ordered MoSe1.5Te0.5, Se-site I (I_{Se}) (site 2 of 3) in a sheet, 1 out of 18 | DFT (LDA) (remark: doubtful) | work function 4.26 eV
(11-20) ordered Hg0.5Zn0.5Se0.25Te0.75 surface (space group P3m1), 10.9 Å thick layer | DFT-HSE06 | electron affinity 4.06 eV
(001) Nb6Mo5Rh surface (space group Immm), 6.8 Å thick layer | HSE12 | theoretical band gap 0.00 eV
Y4SbBi3 (space group P2/c) | optB86b-vdW (remark: doubtful: it includes the strain energy of another functional's geometry) | energy of formation -1.03 eV/atom
GdVO4 (space group I41/amd), As substituting for O, 1 in 24 | DFT-HSE06 (remark: doubtful) | theoretical widest gap near the Fermi level 1.298 eV
Ti4ZnGa11 (space group P4mm) | DFT-HSE06 | energy of formation -0.40 eV/atom
Ga2Al2PAs3 (space group Amm2), neutral As vacancy (site 1 of 2), 32-atom cell, from the pure elements | r2SCAN+D4 | defect formation energy 3.92 eV
CaPd2Sn (space group Pmmn) | r2SCAN-L | theoretical band gap 0.00 eV
ordered Mg0.25Cd0.25Zn0.5Te (space group I-4), Zn-site vanadium (site 1 of 2), 1 out of 8 | DFT-HSE06 | theoretical gap between filled and empty levels 1.435 eV | net spin moment of the cell 3 μB | largest spin moment on one atom 2.615 μB
CaMgSn2O6 (space group R3) | DFT-r2SCAN | mean electron mass 0.34 m_e
(010) MgCdHgS3 surface (space group Imm2), 4.1 Å thick layer | DFT-HSE06 | surface energy 0.32 J/m2
ordered Mg0.375Cd0.25Zn0.375O (space group Cm), neutral vacancy on the Zn sublattice (V_{Zn}) (site 3 of 3), 32-site supercell | RS-DDH (remark: doubtful) | theoretical widest gap near the Fermi level 1.794 eV
Ba2IrO4 (space group P4/mmm), neutral Ba vacancy, 28-atom cell | r2SCAN+D3(BJ)-ATM (remark: not the ground state) | net spin moment of the cell 10 μB | largest spin moment on one atom 1.077 μB
Sc2Se (space group P-3m1), Se-site Te (Te_{Se}), 1 out of 9 | r2SCAN+SOC (remark: doubtful: it includes the strain energy of another functional's geometry) | substitution energy 1.56 eV
Ga4Al2As3P3 (space group C2) | PET-OMAD-S (machine-learned potential) | volume 21.4 Å³/atom
MgYTl (space group P-62m), (10-10) surface, 19.4 Å film | vdW-DF-C09 | density of states within about 0.2 eV of the Fermi level 0.495 states/eV per atom
ordered Sn1.5Si5.5C (space group P3m1), Sn-site Ge (Ge_{Sn}) (site 1 of 3), 1 out of 9 | DFT-r2SCAN | lattice constant a 3.795 Å | lattice constant c 25.32 Å | mean distance from the doped site to its 4 nearest neighbours 2.343 Å | change in volume per atom -1.105 %
Pd3Ag5 (space group Cmmm), neutral Pd antisite on the Ag site (Pd_{Ag}) (site 3 of 3), 32-site supercell | DFT-r2SCAN | density of states within about 0.4 eV of the Fermi level 0.399 states/eV per atom
Sc4ZrAg3 (space group P4/mmm), Ag-site Au (Au_{Ag}) (14-fold site), 1 out of 12 | r2SCAN+SOC | density of states within about 0.4 eV of the Fermi level 0.982 states/eV per atom
(001) PbTe2 surface (space group Pnnm), 9.5 Å thick layer | DFT-PBEsol | mean distance to the nearest neighbour 2.865 Å | distance between the film's outermost nuclei 7.270 Å | shortest distance between two atoms 2.753 Å
(100) Sc2RuZn4 surface (space group P4/nmm), 10.0 Å thick layer | HISS | work function 4.06 eV
CdHfF6 (space group Fm-3m) | DFT-PBEsol | theoretical band gap 5.83 eV
Bi₂K₂Rb₃Cs (space group P3m1), neutral potassium-on-rubidium antisite (next to 4 Bi, 1 Cs, 3 K and 3 Rb), relative to the pure elements, supercell of 32 atoms | DFT-HSE06 | defect formation energy -0.02 eV
Pt2Al3 (space group P-3m1), Al-site Zn (Zn_{Al}) (11-fold site), 1 out of 27 | BEEF-vdW | density of states within about 0.4 eV of the Fermi level 0.207 states/eV per atom
(101) theta-Al2Cu surface, 3.8 Å thick layer | DFT-PBEsol | work function 4.51 eV
GaAl4N5 (space group I-4), (100) surface, 13.9 Å film | rev-vdW-DF2 | ionization energy 5.91 eV
sudovikovite (PtSe2), Pt-site vanadium, 1 out of 9 | HISS | net spin moment of the cell 1.979 μB | largest spin moment on one atom 1.902 μB
(100) ordered ScSe0.8S0.2 surface (space group I4/m), 8.5 Å thick layer | rMS-RPBEl | density of states within about 0.2 eV of the Fermi level 0.617 states/eV per atom
Pt3In8Ga (space group Pm-3m), Pt-site Co (Co_{Pt}), 1 out of 6 | MACE-MPA-0 (machine-learned potential) | substitution energy 1.65 eV
(001) Ni2Cu surface (space group C2/c), 4.0 Å thick layer | r2SCAN+rVV10 (remark: doubtful: it includes the strain energy of another functional's geometry) | surface energy 2.11 J/m2
Ba2BiSbO6 (space group R-3) | DFT-PBEsol | volume 15.6 Å³/atom; vs measured: volume = 15.66 Å³/atom (diffraction)
stannite Cu2HgGeS4, Hg-site Ni (Ni_{Hg}), 1 out of 4 | DFT-PBEsol (remark: doubtful: the moment doesn't fit the electron count, so bands are partly filled on this k-mesh) | net spin moment of the cell 1.191 μB | largest spin moment on one atom 0.684 μB